First-principles data

Calculations on MgSnS2 (P63mc, hexagonal) with MS2 (remark: doubtful: it includes the strain energy of another functional's geometry) yield a formation energy from the elements of -0.88 eV/atom.
Calculations on ordered InP0.25Sb0.75 (P3m1, trigonal) with SevenNet-0 (machine-learned potential) yield a formation energy from the elements of -0.11 eV/atom.
Calculations on Fe3In (Pm-3m) with MACE-MPA-0 (machine-learned potential) yield a formation energy from the elements of 0.19 eV/atom.
With PBEsol, we obtain for TiNiCoAl (F-43m) a formation energy from the elements of -0.61 eV/atom.
With HSE06, we obtain for Sr3AsBr3 (Pm-3m, cubic) a formation energy from the elements of -2.05 eV/atom.
With LDA, we obtain for Ba2AgCu (R3m) a formation energy from the elements of -0.02 eV/atom.
Calculations on MnSe2 (P63/mmc, hexagonal) with HSE06 (remark: not the ground state; doubtful: it includes the strain energy of another functional's geometry) yield a formation energy from the elements of -0.39 eV/atom. Experiment gives MnSe2 (Pa-3) a formation enthalpy of -40 kcal/mol.
Calculations on cubic Mg2Si with r2SCAN+D3(BJ) yield a formation energy from the elements of -0.21 eV/atom. In the lab, Mg2Si (Fm-3m) shows a formation enthalpy of -67 kJ/mol.
Calculations on TaPt (Cmcm, orthorhombic) with PBEsol yield a formation energy from the elements of -0.57 eV/atom.
Calculations on Y3HfCu2 (P4/mmm, tetragonal) with PET-OMat-S (machine-learned potential) yield a formation energy from the elements of -0.10 eV/atom.
Calculations on Ca2PF (Pmmn, orthorhombic) with WC yield a formation energy from the elements of -2.34 eV/atom.
With PBEsol, we obtain for Ta4Ru3 (P6/mmm, hexagonal) a formation energy from the elements of -0.14 eV/atom.
Calculations on CsBr3 (P-1, triclinic) with MS-PBEl (remark: doubtful: it includes the strain energy of another functional's geometry) yield a formation energy from the elements of -1.03 eV/atom. Measurements on CsBr3 (Pnma) find a formation enthalpy of -432.6 kJ/mol (298.15 K, National Bureau of Standards evaluation of measurements).
Calculations on Rb2TlInBr4 (P2/m) with optB88-vdW yield a formation energy from the elements of -1.56 eV/atom.
With PET-MAD-S 1.6 (machine-learned potential), we obtain for Na2LiRhH6 (P-3m1, trigonal) a formation energy from the elements of -0.41 eV/atom.
Calculations on TaRu2Pt (I-4m2) with r2SCAN yield a formation energy from the elements of -0.41 eV/atom.